Calculated properties

Task: estimate the PET-OMat-S (machine-learned potential) result for Nb3V3Al2 [I4mm].
Answer: aggregate shear-wave velocity VS 2.584 km/s and Debye characteristic temperature from elastic data 344.7 K

Measurements on unstrained ZnSe (F-43m) find a volume of 22.55 Å³/atom (diffraction).
Task: estimate the r2SCAN meta-GGA result for sphalerite ZnSe (uniaxial [110] strain of +1.5%).
Answer: atomic volume 22.9 Å³ per atom

Q: What does HSE06 hybrid DFT give for Cs2Pd3Se4 [Fmmm]?
A: The mass per unit volume is 5.488 g cm⁻³, the average nearest-neighbor distance is 2.752 Å, the lattice parameter a is 6.574 Å, the lattice parameter b is 11.15 Å, the length of lattice vector c is 14.87 Å and the average Pd-site bond length (4 nearest neighbors) is 2.464 Å.

Task: estimate the r2SCAN meta-GGA result for WTa5C6 [C222].
Answer: mass per unit volume 11.70 g cm⁻³, average nearest-neighbor distance 2.056 Å, lattice parameter a 4.784 Å, lattice parameter b 14.38 Å, length of lattice vector c 4.790 Å and average Ta-site bond length (4 nearest neighbors) 2.083 Å

Task: estimate the DFT-LDA result for MgCu4Sn-type MgLaNi4.
Answer: atomic volume 14.0 Å³ per atom

Task: estimate the SCAN result for SnGeSi4 [P3m1] (+1.6% uniaxial strain along [0001]).
Answer: theoretical VBM–CBM gap 0.00 eV

Q: What does HSE06+D3(BJ) give for ordered Mg0.5Zn0.5PbBr4 [C2/m] (uniaxial [010] strain of -3%)?
A: The theoretical smallest direct gap is 3.707 eV, the energy difference ΔE with respect to the unstrained lattice is 3.441 meV per atom and the uniaxial stress (tension positive) is -1.287 GPa.

Task: estimate the r2SCAN meta-GGA result for Zn3NF3 [Pm-3m].
Answer: reciprocal of the direction-averaged inverse hole effective mass 0.742 m0

Q: What does DFT (PBEsol) give for Ba2SrZnS4 [Cmmm] (remark: doubtful)?
A: The average ε∞ is 5.907 and the n_avg (long-wavelength limit, mean over directions) is 2.430.

Task: estimate the r2SCAN meta-GGA result for Zr2Pt3In2 [R-3m].
Answer: mass per unit volume 11.78 g cm⁻³, average nearest-neighbor distance 2.799 Å, lattice parameter a 4.662 Å, length of lattice vector c 22.41 Å and average distance from the Pt site to its first coordination shell 2.971 Å

Task: estimate the r2SCAN meta-GGA result for ZrTa2TiB4 [Pmm2].
Answer: dimensionless electron–phonon coupling λel-ph 0.322 and electron mean free path at room temperature 8.836 nm

Task: estimate the r2SCAN meta-GGA result for Y3Ru2Au [P4/mmm].
Answer: basal-plane resistivity due to electron-phonon scattering at room temperature 14.72 micro-ohm cm, ρph(300 K) along c 6.514 micro-ohm cm, dimensionless electron–phonon coupling λel-ph 0.201 and electron mean free path at room temperature 14.84 nm

In experiments on unstrained SiC (cubic, F-43m), the smallest direct gap is 6.0 eV (300 K).
Task: estimate the DFT (PBEsol) result for 2H-SiC [P63mc] (+1.5% shear strain between [1-100] and [11-20]).
Answer: theoretical smallest direct gap 3.802 eV

Task: estimate the B3LYP result for ordered Mg0.2Cd0.4Hg0.4Te [R3m] (+2% (0001) biaxial strain) (remark: doubtful: the k-mesh, or the interpolation on it, may be too coarse).
Answer: theoretical VBM–CBM gap 0.81 eV

Task: estimate the PET-OMat-S (machine-learned potential) result for LaYCo [Immm] (at a pressure of 8 GPa).
Answer: atomic volume 22.5 Å³ per atom

Task: estimate the r2SCAN+D3(BJ) result for TeAsBr [P3m1].
Answer: electron effective mass 0.25 m0

Task: estimate the DFT (PBEsol) result for CoNi5 [P-62m].
Answer: lowest zone-center optical phonon frequency (negative if imaginary) 155.1 cm-1

Q: What does r2SCAN meta-GGA give for YHfB4 [P6/mmm] (superlattice, 1/1 stacking) (remark: doubtful: two programs disagree under PBEsol)?
A: The ρph(300 K) along c is 10.19 micro-ohm cm.

Task: estimate the r2SCAN meta-GGA result for SrAgRhH6 [F-43m] (lattice parameters set to CaAgRhH6 values).
Answer: static relative permittivity 9.3

Task: estimate the DFT (PBEsol) result for Al2B3N5 [R3m] (-2.25% biaxial strain in the (0001) plane).
Answer: theoretical VBM–CBM gap 2.14 eV

Q: What does r2SCAN+D3(BJ)-ATM give for CsBi2F7 [Cmmm] (at a pressure of 7.5 GPa) (remark: without LO-TO splitting)?
A: The top zone-centre optical mode is 524 cm-1.

As measured, SiO2 (P42/mnm) has an optical gap of 8.75 eV (single crystal, 290 K, optical absorption threshold).
Task: estimate the HSE06 hybrid DFT result for SiO2 [Cc].
Answer: theoretical smallest direct gap 7.528 eV

Task: estimate the r2SCAN meta-GGA result for TiSb2O6F2 [P-3].
Answer: average ε∞ 3.422, n_avg (long-wavelength limit, mean over directions) 1.850 and birefringence Δn (ne − no) -0.287

Task: estimate the DFT (PBEsol) result for RbCuSeTe2 [C2/c].
Answer: lowest zone-center optical phonon frequency (negative if imaginary) 26.54 cm-1